Computed values

monoclinic C2F4LuSc3 in Cm, #8 was studied in r2SCAN+D3(BJ), where its volume equals 13.4 Å³/atom.
tetragonal CuSb3Zr2 in P-4m2, #115 was studied in DFT (PBEsol), where its volume equals 21.4 Å³/atom. Experimentally, CuSb3Zr2 (P-4m2) has a volume of 22.51 Å³/atom (diffraction).
Within LC-ωPBE, rhombohedral Al2Ga3NP4 in R3m, #160 is found to have a volume of 17.9 Å³/atom.
Within DFT-LDA, tetragonal GeNi3Si2 in P4mm, #99 is found to have a volume of 12.3 Å³/atom.
tetragonal CdCsSb in P4/nmm, #129 was studied in DFT (PBEsol), where its volume equals 35.3 Å³/atom.
orthorhombic HfMo4Ta in Cmmm, #65 was studied in DFT (PBEsol), where its volume equals 16.4 Å³/atom.
Within vdW-DF3-opt2, rhombohedral GaMg in R-3m, #166 is found to have a volume of 19.3 Å³/atom. In the lab, GaMg (I41/a) shows a volume of 19.16 Å³/atom (diffraction).
V3Ru in Immm was studied in HSE06 hybrid DFT, where its volume equals 13.0 Å³/atom.
Within HSE06 hybrid DFT, orthorhombic B2CoNi in Amm2, #38 (at p = 4 GPa) is found to have a volume of 7.6 Å³/atom.
Within vdW-DF3-opt1, rhombohedral BiFeLa3 in R3m, #160 ((0001) plane strained biaxially by +2%) is found to have a volume of 29.3 Å³/atom.
Ti2Co2Cu in Immm was studied in HSE12s, where its volume equals 13.2 Å³/atom.
Within PET-OMAD-S (machine-learned potential), monoclinic Al5Ga in C2, #5 is found to have a volume of 22.6 Å³/atom.
MgHfZn in P4/nmm was studied in DFT (PBEsol), where its volume equals 18.8 Å³/atom.
Within DFT (PBEsol), ScCo2Sn in Fm-3m is found to have a volume of 14.3 Å³/atom. Experiment gives it a volume of 14.81 Å³/atom (diffraction).
hexagonal BCRb in P63/mmc, #194 was studied in PET-MAD-S 1.6 (machine-learned potential), where its volume equals 12.7 Å³/atom.
tetragonal KLi2NaSe2 in P4mm, #99 was studied in DFT (PBEsol), where its volume equals 22.1 Å³/atom.